{"formula": "Ti2SiGeO8", "sg": "Imm2, #44", "xc": "rigid-ion Morse (force field)", "mean atomic volume [Å³ per atom]": 9.7}
{"formula": "BaSe3 (barium triselenide)", "sg": "P-42_1m, #113", "lab value": "volume 28.15 Å³/atom (diffraction)", "xc": "PET-OMat-S (machine-learned potential)", "mean atomic volume [Å³ per atom]": 29.7}
{"formula": "Ga4TeSe3", "sg": "P3m1, #156", "case": "P = 3 GPa", "xc": "PBE+D3(BJ)", "mean atomic volume [Å³ per atom]": 24.0}
{"formula": "ZrHfS4", "sg": "C2/m, #12", "xc": "PET-MAD-S 1.6+D3(BJ) (machine-learned potential)", "mean atomic volume [Å³ per atom]": 22.6}
{"formula": "NaYF4 (sodium yttrium fluoride)", "sg": "R-3m, #166", "xc": "PBE", "mean atomic volume [Å³ per atom]": 14.5}
{"formula": "Li2LuCl5", "sg": "I4/m", "case": "-0.75% uniaxial strain along [110]", "xc": "MACE-MPA-0+D3(BJ) (machine-learned potential)", "mean atomic volume [Å³ per atom]": 23.3}
{"formula": "TaRu3", "sg": "Pm-3m", "case": "+1% uniaxial strain along [110]", "xc": "PET-OMat-S (machine-learned potential)", "mean atomic volume [Å³ per atom]": 14.9}
{"formula": "GeSn5N8", "sg": "I-4, #82", "xc": "r2SCAN", "mean atomic volume [Å³ per atom]": 14.3}
{"formula": "ZnMgSe2", "sg": "R3m, #160", "xc": "RPBE+U", "mean atomic volume [Å³ per atom]": 25.8}
{"formula": "InGaLa2O6", "sg": "R-3, #148", "xc": "MACE-MPA-0 (machine-learned potential)", "mean atomic volume [Å³ per atom]": 13.2}
{"formula": "fluorite-type CrO2", "sg": "Fm-3m", "lab value": "CrO2 (P42/mnm): volume 9.50 Å³/atom (diffraction)", "xc": "PBEsol", "mean atomic volume [Å³ per atom]": 8.4}
{"formula": "Cd6Se5Te", "sg": "Cm", "xc": "LDA", "mean atomic volume [Å³ per atom]": 28.2}
{"formula": "Sc2BiRuO6", "sg": "R3", "xc": "MACE-MPA-0 (machine-learned potential)", "mean atomic volume [Å³ per atom]": 12.7}
{"formula": "In2Sc3N5", "sg": "R-3m, #166", "xc": "r2SCAN", "mean atomic volume [Å³ per atom]": 11.9}
{"formula": "CuCo", "sg": "P-6m2, #187", "case": "under uniaxial strain of -1.6% in the [11-20] direction", "xc": "PET-OMat-S (machine-learned potential)", "mean atomic volume [Å³ per atom]": 11.3}
{"formula": "ThCr2Si2-type Pd2LaAs2", "xc": "r2SCAN", "mean atomic volume [Å³ per atom]": 19.6}